First-principles data

Formula	Symmetry	Functional	Volume per atom [Å³ per atom]	lab value
In2ScAlO6	Cm	PW91	12	-
cubic Mg$_{3}$ZnO$_{4}$	Pm-3m, no. 221	RPBE	10	-
orthorhombic TiMoSi$_{4}$	F222, no. 22	PBEsol	14	-
hexagonal Ni$_{2}$AsI	P-6m2, no. 187	PET-OMat-S (machine-learned potential)	18	-
Li4TaNb3O12	R3	PBEsol	11	-
triclinic PtRh$_{2}$Co$_{3}$	P1, no. 1	r2SCAN	13	-
GeO2	P63/mmc	LDA	21	GeO2 (P42/mnm): volume = 9.20 Å³/atom (diffraction)
monoclinic Pd$_{3}$AgCu$_{2}$Sn$_{2}$	Pm, no. 6	WC	16	-
Mg2SiGeO6	R3	rigid-ion Morse (force field)	10	-
monoclinic Al$_{5}$GaP$_{2}$As$_{3}$Sb	Cm, no. 8	r2SCAN	23	-
VLu2AsS8	I-4m2, no. 119	vdW-DF-C09	23	-
rhombohedral Cd$_{2}$NF	R-3m, no. 166	PBEsol	14	-
rhombohedral GaBAsSb	R3m, no. 160	PET-OMAD-S (machine-learned potential)	20	-
tetragonal YMnSi	P4/nmm, no. 129	PBEsol	18	-
monoclinic Ge$_{2}$SSe	P2$_{1}$/m, no. 11	LDA	20	-
Pb4Hf2ZrNbO12	I4/mmm	MACE-MPA-0 (machine-learned potential)	14	-